First-principles data

* rhombohedral NbZr3C4 [R-3m, #166], Ga interstitial: r2SCAN (remark: with one C atom pushed out of its site, with the framework broken) binding energy of one added Ga atom -4.97 eV
* Er3OS2F3 [Cc], (010) surface: r2SCAN surface energy 0.51 J/m2
* Ga4As3P [P-43m]: HSE06 calculated band gap 1.66 eV; vs experiment: Ga4As3P (alloy, F-43m): band gap = 1.72 eV (film, photoluminescence)
* Ta3Al2N [P4132], interstitial O: PBEsol binding energy of one added O atom 2.01 eV, volume that one added O atom takes up 7.8 Å³, change of the cell's net moment with one O atom added 0.00 μB
* triclinic MnW7P16O56 [P-1, #2]: r²SCAN+U bulk modulus 57 GPa
* orthorhombic Mn2TaB4 [Immm, #71], (015) surface: r2SCAN surface energy 2.70 J/m2
* cubic Tl2GeF6 [Fm-3m, #225]: r2SCAN net magnetic moment 0.00 μB/atom
* trigonal SrGe4O9 [P321, #150]: HSE06 calculated band gap 5.22 eV
* α-Nd2S3, (013) surface: r²SCAN+rVV10 (remark: about 1.7 eV more on a face of like energy; 4f levels left out) semilocal electron affinity 4.19 eV, semilocal ionisation energy 4.90 eV
* monoclinic Ti3Bi4O12 [Cc, #9]: HSE06 calculated band gap 3.79 eV; vs experiment: Ti3Bi4O12 (phase not stated): band gap = 3.1 eV
* tetragonal Mn2As [P4/nmm, #129], (001) surface: r2SCAN surface energy 0.76 J/m2
* FeSi-type RuSi [P213], interstitial Ga: r²SCAN, against HSE06's band edges defect's deepest level, from the nearer band edge 0.33 eV
* monoclinic MoTa4S10 [Cm, #8]: r²SCAN+rVV10 (remark: the magnetic order is undecided) largest atomic moment 0.33 μB, magnetisation 0.08 T, size of the spin polarisation at Fermi level 39 %, lead of parallel spins over the best other order 0.0 meV per magnetic atom
* hexagonal TlLu3 [P63/mmc, #194]: r2SCAN formation energy -0.18 eV/atom
* tetragonal ZnHg3Se4 [I-42m, #121]: HSE06 calculated band gap 0.39 eV
* orthorhombic GaSmSb2 [C2221, #20]: r2SCAN density 7.32 g/cm³, energy above competing phases 84 meV/atom, states at Fermi level 0.21 per eV per atom; vs experiment: density = 7.467 g/cm³ (orthorhombic, single crystal, calculated from lattice parameters, X-ray)
* trigonal Pr2SeS2 [P-3m1, #164]: HSE06 (remark: 4f levels left out) calculated band gap 2.75 eV
* tetragonal Sc2GeS [I41/amd, #141], (100) surface, slab: large: the study of adsorption in HSE06 (starting from r²SCAN+rVV10's structures) adsorption energy of H by HSE06 -0.07 eV
* cubic CdMg3S4 [P-43m, #215], Li-on-Mg substitution: r²SCAN, against HSE06's band edges defect's acceptor level, above the valence-band top 1.11 eV, defect's deepest level, from the nearer band edge 1.11 eV, peak of the defect's emission 1.79 eV, defect's classical barrier to capture 0.93 eV
* hexagonal Zn5La [P6/mmm, #191]: r²SCAN+rVV10 density 7.33 g/cm³, energy above competing phases -2 meV/atom, cohesive energy 2.45 eV/atom, states at Fermi level 0.34 per eV per atom
* rhombohedral Cu12Zr12O4S [R3m, #160], nonmagnetic calculation: r2SCAN density 7.54 g/cm³, cohesive energy 5.41 eV/atom, states at Fermi level 0.703 per eV per atom
* cubic SnCrRu2 [Fm-3m, #225]: r2SCAN calculated band gap 0.00 eV
* hexagonal Ti3GeN2 [P63/mmc, #194], single beryllium impurity atom: r2SCAN heat of solution of Be on N's site 2.34 eV, heat of solution of Be on N's site at saturation 2.71 eV, change of volume by one atom of Be on N's site 7.1 Å³
* 2H-FeAgO2 [P63/mmc, #194]: r²SCAN+U shear modulus 41 GPa, Young's modulus 112 GPa
* NdCo4Sn6 [I-42m], face: (0 0 1): r²SCAN+rVV10, with faces that a learned potential relaxed and DFT didn't formation energy of a 5 nm particle, from slabs that a learned potential relaxed and DFT didn't 0.016 eV per atom
* orthorhombic V5B6 [Cmmm, #65]: r²SCAN+rVV10 bulk modulus 294 GPa
* cubic Pd3YS4 [Pm-3n, #223]: r2SCAN net magnetic moment 0.00 μB/atom
* orthorhombic SiAs2, Mn interstitial: the study of a defect in DD-RSH-CAM (with r²SCAN+rVV10's lattice and size correction) defect's donor level by DD-RSH-CAM, below the conduction-band bottom 0.18 eV, defect's deepest level by DD-RSH-CAM, from the nearer band edge 0.36 eV
* tetragonal ZnCuAgSiTe4 [I-4, #82]: HSE06 calculated band gap 0.98 eV
* Ru5In2Ga9 [I4/mmm]: r2SCAN bulk modulus 130 GPa
* monoclinic Zn2FeU [P21/m, #11], (100) surface: r2SCAN surface energy 1.67 J/m2
* spinel Ga2MgO4: HSE06 calculated band gap 5.14 eV